formula & symmetry & system & experiment & method & calculated smallest direct gap [eV] \\
\hline
cubic Cu$_4$OS & P$\bar{4}$3m, No. 215 & - & - & GW (G0W0@LDA) & 1.741 \\
BaSe3 & P-421m & -3% uniaxial strain along [100] & unstrained BaSe3 (P-421m): smallest direct gap = 1.7 eV (powder, optical absorption edge) & HSE & 1.688 \\